Simulation summary

CdIn2Br4 (space group Pbam) by HSEsol → volume 32.1 Å3/atom
hexagonal Ga₃Ti₅ (space group No. 193) by DFT-r2SCAN → shear modulus μ 87 GPa, elastic modulus (E) 211 GPa
orthorhombic Ni₄U₃Si₄ (space group No. 71) by DFT-r2SCAN → ρ_calc 9.66 g/cm³, energy relative to competing phases 34 meV per atom, crystal binding energy relative to isolated atoms 5.48 eV/atom, density of states at the Fermi energy 1.09 per eV per atom
SC16 gallium(III) arsenide by DFT-r2SCAN → volume 21.1 Å3/atom; vs experiment: GaAs (F-43m): volume 22.59 Å³/atom (diffraction)
RbLi3Se2 (space group C2/m) by r2SCAN+rVV10 → ρ_calc 3.19 g/cm³, energy relative to competing phases 43 meV per atom, crystal binding energy relative to isolated atoms 3.21 eV/atom
rhombohedral AlZnSbTe (space group No. 160) by DD-r2SCANH with spin-orbit coupling → excess of the smallest direct bandgap over the fundamental bandgap at the DD-r2SCANH level 0.00 eV
CaCu5-type Fe₅Y(213̄1) by DFT-r2SCAN → surface formation energy 2.07 J m-2
triclinic Cd₃HgMg₈S₁₂ (space group No. 1) by r2SCANh → theoretical Eg 3.33 eV
t-tellurium by r2SCAN+rVV10 → volume 34.2 Å3/atom; vs experiment: volume 33.77 Å³/atom (diffraction)
trigonal Ga₂Au₂Sb(011̄2) (space group No. 164) by DFT-r2SCAN (remark: perhaps lowered by a distortion) → surface formation energy 0.41 J m-2
rhombohedral Hf₈C₅ (space group No. 166) by RPBE (remark: +0.35 eV on another face) → E_ads(C) from RPBE -0.40 eV
rhombohedral barium cyanate (BaC₂O₂N₂) (space group No. 167) by DFT-HSE06 → theoretical Eg 6.01 eV
Zr5Te4 (space group I4/m), (110) surface by DFT-r2SCAN → r2SCAN energy change on adsorption of N₂ without dissociation -0.57 eV
monoclinic MgCu₈Sr₇O₁₆ (space group No. 12) by r2SCAN+U → volume 12.8 Å3/atom
orthorhombic BaSiN₂ (space group No. 64) by an optimally tuned hybrid with spin-orbit coupling → theoretical Eg 4.57 eV; vs experiment: band gap 4.1 eV (powder, diffuse reflectance)
trigonal Ir₂ThO₆ (space group No. 162) by DFT-r2SCAN → volume 13.1 Å3/atom
tetragonal SnMgK₂Te₄ (space group No. 121) by r2SCAN+rVV10 → net magnetization 0.00 Bohr magnetons per atom
hexagonal TaYB₄ (space group No. 191) by a learned potential, quasi-harmonic to first order, on a structure that the potential relaxed and DFT didn't → coefficient of linear thermal expansion parallel to c at 300 K (machine learning force field) 7.2 ppm/K
tetragonal Rh₂NdSi₂ (space group No. 139) by DFT-r2SCAN → enthalpy of formation -1.16 eV/atom
Ag3Au4 (space group Immm) by r2SCAN+rVV10 → ρ_calc 15.45 g/cm³, energy relative to competing phases 2 meV per atom, crystal binding energy relative to isolated atoms 3.61 eV/atom, density of states at the Fermi energy 0.24 per eV per atom
rhombohedral InScO₃ (space group No. 148) by DFT-HSE06 → enthalpy of formation -2.65 eV/atom
monoclinic BeSiAsP (space group No. 9) by DFT-HSE06 → theoretical Eg 1.71 eV
orthorhombic SnHfO₄ (space group No. 65) by a search for surface states (r2SCAN) → theoretical extension of empty surface states into the gap from the conduction band edge 0.92 eV, theoretical extension of filled surface states into the gap from the valence band edge 0.16 eV, theoretical combined extension of occupied and unoccupied surface states into the gap 1.07 eV
monoclinic Cs₂Ge₂S₅ (space group No. 15), neutral sulfur vacancy defect, S-rich by r2SCAN+rVV10 → formation energy 1.16 eV